Computed values

[r2SCAN+U] columbite-type nickel(II) metavanadate: theoretical VBM–CBM gap = 2.14 eV
[r2SCAN0] Li2BeCl4 (P-3m1): theoretical VBM–CBM gap = 8.83 eV
[r2SCAN+U] Ni4AlGeO8 (R3m): theoretical VBM–CBM gap = 0.71 eV
[r²SCAN] delta-TaN (Fm-3m): theoretical VBM–CBM gap = 0.00 eV; vs measured: band gap = 0 eV (NaCl type, a metal, no gap)
[r²SCAN] Nd2Zr3N3 (P4/mmm) (remark: 4f levels left out): theoretical VBM–CBM gap = 0.00 eV
[HSE06] LiNbO3-type FeScO3 (R3c): theoretical VBM–CBM gap = 4.00 eV
[r²SCAN] LuFe (Cmcm): theoretical VBM–CBM gap = 0.00 eV
[HSE06 with spin-orbit coupling] SnTeSe (P21/m): theoretical VBM–CBM gap = 0.00 eV
[HSE06] FeInTe2 (Fdd2): theoretical VBM–CBM gap = 0.83 eV
[GW (G₀W₀@r2SCAN)] K8Sr2W4ReO20(AsO4) (P1), start: r²SCAN: theoretical VBM–CBM gap = 5.79 eV
[r2SCAN+rVV10] HgBeSe2 (P3121): theoretical VBM–CBM gap = 1.22 eV
[r2SCAN+rVV10] Ag2HgSiS4 (I-4): theoretical VBM–CBM gap = 1.18 eV
[r2SCAN+rVV10] KInSe2 (I4/mcm): theoretical VBM–CBM gap = 2.23 eV; vs measured: KInSe2 (C2/c): band gap = 2.71 eV (film, UV/visible spectroscopy)
[HSE06] CuGaSe2 (copper gallium selenide) (P-4m2): theoretical VBM–CBM gap = 0.95 eV; vs measured: CuGaSe2 (chalcopyrite, I-42d): band gap = 1.68 eV
[r2SCAN+rVV10] YRhTiO5 (P21/c): theoretical VBM–CBM gap = 1.75 eV
[r2SCANh] B2O3 (boric oxide) (P61): theoretical VBM–CBM gap = 9.38 eV; vs measured: B2O3 (α, hexagonal, P3121): band gap = 9.0 eV